Computed values

compound; space group; case; theory; theoretical E_g [eV]; experiment
anti-CdI2-type Ti2O; P-3m1; -; GGA-PBE; 0.00; -
AlBaSiH; #156; uniaxially strained by -2.4% along [0001], zero transverse strain; DFT-LDA; 0.55; -
cubic strontium dichloride; -; -; HSE06@PBE; 6.71; band gap 7.5 eV (Cl K and L2)
antifluorite sodium monosulfide; -; ε_biax = +1% in the (001) plane; DFT-LDA; 2.25; -
AlAs (aluminium arsenide); #216; using the AlP cell parameters; GGA-PBE; 1.36; unstrained AlAs (F-43m): band gap 2.16 eV (298 K)
Pb2MoWO8; I-4; -; HSE06@PBE; 4.01; -
ordered Mg0.5Hg0.5Se; #160; -; GGA-PBE; 0.19; -
In3Sb2As; #156; -; PW91; 0.00; -
RuMo; R-3m; -; optB86b-vdW; 0.00; Mo0.5Ru0.5 (alloy): band gap 0 eV (a metal, no gap)
calcite (calcium carbonate); -; -; GGA-PBE; 5.07; -
PbPdHf; #216; -; r²SCAN; 0.36; -
magnesium metagermanate ilmenite; -; at a pressure of 12 GPa; GGA-PBEsol; 4.49; MgGeO3 (Pbca) at ambient pressure: optical gap 5.68 eV (polycrystal, 295 K, diffuse reflectance)
B1 beryllium monoxide; -; -; HSE06@PBE; 10.34; BeO (wurtzite, P63mc): band gap 10.6 eV
ordered CdTe0.5S0.5; #8; -; GGA-PBE; 0.45; -
Al2RhLi; #225; -; LDA (VWN); 0.00; -
cubic cadmium monosulfide; #216; ε_biax = -2.4% in the (001) plane; GW (G0W0 from PBE); 1.89; unstrained CdS (sphalerite, F-43m): band gap 2.4 eV